Simulation summary

crystal; space group; system; functional; remark; result; experiment
NiPdPt2; P4/mmm; -; r²SCAN+rVV10; -; formation energy -0.12 eV per atom; -
Al3Au4GaMg4; P-43m; -; DFT (r2SCAN); without LO-TO splitting; maximum zone-center phonon frequency (no LO-TO splitting) 286 cm⁻¹; -
AcKSe2; R-3m; under biaxial strain of -3% in the (0001) plane, other dimensions fixed; RS-DDH; -; computed energy gap 3.63 eV; -
AuCu3Zn4; P4/mmm; -; DFT-PBEsol; -; formation energy -0.13 eV per atom; -
CsRbV2N4; F-43m; +2% uniaxial strain along [110]; DFT (r2SCAN); -; atomic volume 17.9 A^3/atom; -
fcc Au; -; +2% uniaxial deformation along [110]; AM05; -; computed energy gap 0.00 eV; unstrained Au (Fm-3m): band gap = 0 eV (a metal, no gap)
Sr3MgN; Pm-3m; -; SOGGA; -; formation energy -0.32 eV per atom; -
O2Zr; C2/m; -; GLLB-SC; -; computed energy gap 7.73 eV; O2Zr (phase not stated): band gap = 5.8 eV (gate oxide)
Au2Cu; P4/nmm; -; HSEsol; -; lowest zone-center optical phonon frequency (negative if imaginary) 55.12 cm⁻¹; -
HfN6Y4Zr; C2/m; -; DFT-PBEsol; without LO-TO splitting; maximum zone-center phonon frequency (no LO-TO splitting) 569 cm⁻¹; -
Sn3As4; P-43m; -; DFT-PBEsol; -; "lowest zone-center optical phonon frequency (negative if imaginary) 55.57 cm⁻¹; average κL at room temperature 5.538 W/(m·K); isotopically pure lattice thermal conductivity κ_pure at room temperature, averaged over x, y and z 5.731 W/(m·K)"; -
CsF2; I4/mmm; applied [110]–[001] shear of +5.4%; HISS; -; computed energy gap 0.00 eV; -
Y2ScPt6Pd3; C2/m; +1.5% biaxial strain in the (010) plane; PET-MAD-S 1.6 (machine-learned potential); without LO-TO splitting; maximum zone-center phonon frequency (no LO-TO splitting) 203 cm⁻¹; -
KLiMgTe2; P3m1; -; SCAN0; -; atomic volume 31.1 A^3/atom; -
Cu2GeMnSe3Te; Cm; -; DFT-PBEsol; -; atomic volume 22.8 A^3/atom; -
CsVTe3; C2221; -; DFT (LDA); -; atomic volume 30.3 A^3/atom; -